Computed values

Task: estimate the CHGNet 0.3.0 (machine-learned potential) result for ScTiBiAlO6 (space group R3) (+1.6% biaxial strain in the (0001) plane).
Answer: E$_{strained}$ − E$_{unstrained}$ 3.745 meV atom⁻¹ and direction-averaged in-plane stress σ$_{ip}$ (positive for tension) 3.209 GPa

Q: What does DFT-PBEsol give for a free-standing 2D crystal of VPtSe₄ (using the ZrPtSe₄ cell parameters)?
A: The density of states within about 0.2 eV of the Fermi energy is 0.533 states/eV per atom, the spin polarization P close to the Fermi level is 73.31 % and the largest local magnetic moment (spin contribution) is 1.246 μ_B.

Task: estimate the HSE06@PBE result for defect chalcopyrite Ga$_2$CdS$_4$.
Answer: theoretical E$_{gap}$ 2.99 eV
As measured, it has a band gap of 3.44 eV.

Q: What does SCAN give for Ga$_2$VSc (space group Pmmm)?
A: The density of states within about 0.2 eV of the Fermi energy is 0.591 states/eV per atom and the mean carrier speed at the Fermi energy is 3.265 10⁵ m/s.

Q: What does DFT-PBEsol give for a two-dimensional structure of NbLuSe$_4$ (uniaxially strained in-plane by +1.5%, normal to a shortest lattice vector)?
A: The work function φ is 5.71 eV.

Task: estimate the DFT-PBE result for BiLiCs$_2$Cl$_6$ (space group Fm-3m) (at 4 GPa).
Answer: V/N 27.2 Å^3/atom

Q: What does DFT-PBE give for AuInSn2 (space group P-3m1)?
A: The V/N is 27.3 Å^3/atom.

Task: estimate the r2SCAN+D3(BJ) result for ordered Hf$_{0.5}$Ti$_{0.5}$S$_2$ (space group P-3m1) ((0001) biaxial strain, ε = -1%).
Answer: lattice parameter a 3.487 angstrom, c-axis lattice parameter 11.58 angstrom, mass per unit volume 4.827 g/cc, average nearest-neighbor distance 2.471 angstrom, shortest Hf–X distance (X in the first shell) 2.505 angstrom and maximum distance from Hf to its first-shell neighbors 2.505 angstrom